Calculated properties

## ZB indium monophosphide, +1.2% uniaxial strain along [111]
GW (G₀W₀@PBE) results
calculated energy band gap: 1.09 eV
measured: unstrained InP (F-43m): band gap = 1.35 eV (300 K)

## rock-salt barium monosulfide, +0.5% biaxial strain in the (001) plane
r²SCAN results
calculated energy band gap: 2.57 eV
measured: unstrained BaS (rock salt, Fm-3m): band gap = 3.78 eV (indirect)

## trigonal magnesium germanium nitride (MgGeN$_{2}$) [P3m1, trigonal], +1.5% biaxial strain in the (0001) plane, other dimensions held
GGA-PBEsol results
remark: doubtful: the gap is so narrow that the bands may be crossed or inverted
calculated energy band gap: 0.04 eV
measured: MgGeN2 (Pna21): band gap = 4.28 eV (film, optical transmittance)

## tetragonal TiRuCN [P4/mmm, tetragonal], on the lattice of TiHfCN
WC results
calculated energy band gap: 0.00 eV

## tetragonal platinous sulfide (PtS) [P4$_{2}$/mmc, tetragonal], -1% biaxial strain in the (001) plane
GW (G₀W₀@PBE) results
calculated energy band gap: 1.17 eV
measured: unstrained PtS (tetragonal, B17, P42/mmc): optical gap = 0.8 eV (polycrystal)

## trigonal BaAlGeH [P3m1, trigonal]
PBE0@PBE results
calculated energy band gap: 1.72 eV

## rock-salt calcium monotelluride
GW (G₀W₀@PBE) results
calculated energy band gap: 2.76 eV
measured: optical gap = 4.1 eV

## rock-salt PbTe [Fm-3m]
GGA-PBE results
calculated energy band gap: 0.83 eV
measured: band gap = 0.31 eV (rock salt, 300 K)

## wurtzite aluminium nitride [P6$_{3}$mc, hexagonal], -1% biaxial strain in the (0001) plane
GLLB-SC results
calculated energy band gap: 6.74 eV
measured: unstrained AlN (wurtzite, P63mc): band gap = 6.02 eV (298 K)

## rhombohedral Al4C3 [R-3m], +0.8% uniaxial strain along [0001]
HSE results
calculated energy band gap: 2.18 eV
measured: unstrained Al4C3 (R-3m): band gap = 3.0 eV (approximate value)

## bcc elemental barium, at 6 GPa
PBEsol+SOC results
calculated energy band gap: 0.00 eV
measured: Ba (Im-3m) at ambient pressure: band gap = 0 eV (a metal, no gap)

## YGaN2 [P-4m2], +1.5% biaxial strain in the (110) plane
LAK results
calculated energy band gap: 1.06 eV